DFT results

Crystal; Symmetry; Case; Method; Work function [eV]; experimental value
TiGeSi; -; film with its surfaces parallel to the (001) planes, approximately 9 Å thick, indexed in the ordered unit cell, with V on the outermost Ge sites; vdW-DF-cx; 4.2; -
Hf2TiC3; P-3m1; (10-10) surface, 8.3 Å film; DFT (PBE); 3.6; -
cubic WAl12; Im-3, No. 204; (001) face, 3.8 Å thick film; DFT (PBEsol); 4.0; -
2H-TaS2; -; free-standing 2D crystal, 3-layer stack; PBE+D3(BJ); 5.9; TaS2 (P63/mmc): work function 5.6 eV
cubic ZrB12; Fm-3m, No. 225; (001) face, 11.1 Å thick film; DFT (PBEsol); 5.3; -
PdAg3; I4/mmm; (100) surface, 8.2 Å film; DFT (PBE); 4.5; -
monoclinic TiNbGe2Si2; C2, No. 5; (100) face, 6.4 Å thick film; r2SCAN meta-GGA; 4.3; -
cubic Mo4GaS8; F-43m, No. 216; (001) face, 14.5 Å thick film; DFT (PBEsol); 5.0; -
hexagonal NiSe; P63/mmc; (10-10) surface, 12.7 Å film; r2SCAN meta-GGA; 5.2; -
orthorhombic NbMo; Cmmm, No. 65; (010) face, 4.5 Å thick film; DFT (PBEsol); 4.6; -
MnAlGe; -; film with its surfaces parallel to the (100) planes, approximately 8 Å thick; optB86b-vdW; 4.7; -
monoclinic Ni3In2Bi2; C2/m, No. 12; (001) face, 15.4 Å thick film; DFT (PBE); 3.8; -
monoclinic VSnSe4; P2/m, No. 10; free-standing 2D crystal, 1 layer thick; PBE+D3(BJ); 5.4; -
monoclinic NaLaAg2Zn2; Cm, No. 8; (010) face, 9.3 Å thick film; DFT (PBE); 3.0; -
orthorhombic HfTi4N5; Immm, No. 71; (001) face, 15.1 Å thick film; DFT (PBE); 3.0; -
AlSb; -; film with its surfaces parallel to the (100) planes, approx. thickness 14 Å, Bi instead of the outermost Sb; PW91; 4.0; -